Benchmark for TlAgTe2 (I-4m2)

Lattice constant c
- calculated, RPBE: 19.22 Å
- calculated, revPBE+D3: 19.67 Å
- calculated, LAK: 19.28 Å
- calculated, PBE0: 18.98 Å
- calculated, rVV10: 19.09 Å
- calculated, DFT-PBEsol: 18.87 Å
- calculated, rev-vdW-DF2: 18.97 Å
- calculated, DFT (LDA): 19.14 Å
- calculated, DFT-HSE06: 17.92 Å
- calculated, OFR2: 18.53 Å
- calculated, DFT-r2SCAN: 18.73 Å
- calculated, DFT-PBE: 18.98 Å
- calculated, HSEsol: 18.7 Å
- calculated, optB86b-vdW: 18.97 Å
- expt.: 15.22 Å (298 K)

Volume
- calculated, r2SCAN+D4: 29.35 Å³/atom
- calculated, HSE06+D3: 27.19 Å³/atom
- calculated, vdW-DF-cx: 28.01 Å³/atom
- calculated, DFT-HSE06: 28.98 Å³/atom
- calculated, BEEF-vdW: 31.65 Å³/atom
- calculated, PET-MAD-S 1.6 (machine-learned potential): 29.46 Å³/atom
- calculated, DFT-r2SCAN: 29.97 Å³/atom
- calculated, optB86b-vdW: 29.09 Å³/atom
- calculated, DFT-PBE: 30.28 Å³/atom
- calculated, PBE+D3: 28.2 Å³/atom
- calculated, DFT-PBEsol: 27.97 Å³/atom
- calculated, PBE0: 29.41 Å³/atom
- calculated, LAK: 32.94 Å³/atom
- calculated, DFT (LDA): 26.84 Å³/atom
- expt.: 29.23 Å³/atom (diffraction)

Lattice constant a
- calculated, DFT (LDA): 3.349 Å
- calculated, r2SCAN-L: 3.627 Å
- calculated, DFT-HSE06: 3.525 Å
- calculated, revPBE+D3: 3.34 Å
- calculated, vdW-DF2: 3.816 Å
- calculated, DFT-PBE: 3.569 Å
- calculated, AM05: 3.473 Å
- calculated, RPBE: 3.651 Å
- calculated, PBE0: 3.521 Å
- calculated, DFT-r2SCAN: 3.579 Å
- calculated, MS2: 3.351 Å
- calculated, r2SCAN0: 3.524 Å
- calculated, revPBE: 3.626 Å
- calculated, DFT-PBEsol: 3.408 Å
- expt.: 3.92 Å (298 K)